DFT results

r2SCAN gives 3C-AlN ((110) in-plane biaxial strain of +1.6%, no out-of-plane cell relaxation) a calculated min. direct gap of 4.354 eV. When AlN (F-43m) is measured, the smallest direct gap is 5.93 eV (film, spectroscopic ellipsometry).
r2SCAN gives ordered In0.5Ga0.25Al0.25As (Pm, monoclinic) a calculated min. direct gap of 0.466 eV.
HSE06 predicts that AlGaBN3 (P3m1, trigonal) has a calculated min. direct gap of 4.731 eV.
PBE gives InAl2As3 (P3m1) (on the lattice of InAl2P3) a calculated min. direct gap of 1.326 eV.
HSE06 gives Cr2CuK3O8 (P-3m1, trigonal) a calculated min. direct gap of 2.178 eV.
r2SCAN gives MgCdSnGeO6 (R3) (+3% biaxial strain in the (0001) plane) a calculated min. direct gap of 2.013 eV.
PBE predicts that TaSbO5 (Pm) (-3% biaxial strain in the (001) plane) has a calculated min. direct gap of 2.495 eV.
PBE0@PBE predicts that GaY2N3 (Cm, monoclinic) has a calculated min. direct gap of 3.474 eV.
HSE06@PBE gives berlinite AlPO4 (P3121, trigonal) ([1-100], [11-20] shear strain component = +2.4%) a calculated min. direct gap of 7.554 eV.
optB88-vdW predicts that CdBrI (P3m1) has a calculated min. direct gap of 2.033 eV.
PBE gives ZrTiN2O (Cm) (at 20 GPa) a calculated min. direct gap of 1.489 eV.
HSE06@PBE gives ordered Cd0.25Zn0.75O (Cm, monoclinic) (biaxial ε∥ = +2.25%, (001) plane) a calculated min. direct gap of 1.813 eV. When Cd0.25Zn0.75O (alloy, P63mc) is measured, the band gap is 2.46 eV (film, near-band-edge luminescence).